First-principles data

HSE06 predicts that zirconium niobium carbide (ZrNbC₂) (P3̄m1) has an atomic volume of 11.9 A^3/atom.
r2SCAN+SOC gives scandium tantalum carbide (Sc₂TaC₂) (C2/c) (-2% equibiaxial strain in (001)) an atomic volume of 14.1 A^3/atom.
AM05 predicts that ScNi₂ intermetallic (Fd3̄m) has an atomic volume of 13.1 A^3/atom. In experiments on it, the volume is 13.84 Å³/atom (diffraction).
PET-OMat-S (machine-learned potential) gives beryllium mercury zinc selenide (BeHgZn₃Se₅) (C222) (ordered, space group C2, 40% unlike pairs) an atomic volume of 23.5 A^3/atom.
PBEsol+D3 gives LiClF (I4/mmm) an atomic volume of 14.3 A^3/atom.
r2SCAN gives Nb2WMo4 (Fmm2) (+3.6% uniaxial strain along [010]) an atomic volume of 16.5 A^3/atom.
HSE06 predicts that Be3Hg3SeTe5 (P3m1) has an atomic volume of 27.6 A^3/atom.
PBEsol gives Rh₅Zn₄Al intermetallic (P4/mmm) an atomic volume of 13.1 A^3/atom.
PBEsol gives LaNiSn2 (Cmcm) (-0.8% biaxial strain in the (001) plane) an atomic volume of 22.6 A^3/atom.
r2SCAN gives AgScInAl intermetallic (Pmmm) (+1.5% [010] uniaxial strain) an atomic volume of 19.5 A^3/atom.
r2SCAN+D3(BJ) predicts that vanadium molybdenum sulfide (V₂MoS₈) (Cmm2) (P = 1.5 GPa) has an atomic volume of 24.3 A^3/atom.
CHGNet 0.3.0 (machine-learned potential) gives silver copper chloride (AgCuCl₆) (R3̄) (P = 1.5 GPa) an atomic volume of 21.0 A^3/atom.
r2SCAN predicts that titanium tin oxide (Ti₃SnO₈) (P2) (+1.5% [100] uniaxial strain) has an atomic volume of 10.7 A^3/atom.
PET-MAD-S 1.6 (machine-learned potential) gives Ti₂CuAl₂ intermetallic (I4mm) (+1% equibiaxial strain in (001)) an atomic volume of 15.1 A^3/atom.
PBEsol gives Ru₂CoAgAl₆ intermetallic (Amm2) (P = 15 GPa) an atomic volume of 12.7 A^3/atom.
r2SCAN gives TaZn7 (Fm-3m) (+3% uniaxial strain along [111]) an atomic volume of 15.0 A^3/atom.
rMS-RPBEl predicts that LuScSi (I4/mmm) (-3% biaxial strain in the (001) plane) has an atomic volume of 20.9 A^3/atom.
PBEsol gives Zn5STe4 (R-3m) an atomic volume of 21.3 A^3/atom.
r2SCAN predicts that CdSc2O4 (Fd-3m) (at 4 GPa) has an atomic volume of 12.8 A^3/atom.
PBEsol gives 2H-CuGaO₂ (+1% [0001] uniaxial strain) an atomic volume of 11.0 A^3/atom. In experiments on unstrained CuGaO2 (R-3m), the volume is 11.32 Å³/atom (diffraction).
PBEsol gives HfTi2GeO8 (Cmmm) an atomic volume of 10.6 A^3/atom.
vdW-DF3-opt1 predicts that niobium aluminum fluoride (NbAlF₃) (Pm3̄m) has an atomic volume of 15.2 A^3/atom.
r2SCAN predicts that AgZnSbO₄ (I4̄) has an atomic volume of 16.2 A^3/atom.
r2SCAN+D3(BJ) gives Sn₂PtS₃Se₃ (P3m1) an atomic volume of 23.0 A^3/atom.